Simulation summary

We ran PET-OMat-S (machine-learned potential) on Ru7Ni (P4/mmm) and found that its E_f is 0.47 eV per atom.
We ran HSE06@PBE on GaAlO3 (R32) (+0.5% biaxial strain in the (0001) plane) and found that its calculated minimum vertical band gap is 5.848 eV. As measured, GaAlO3 (alloy, R-3c) has a band gap of 6.45 eV (film, XPS energy-loss onset).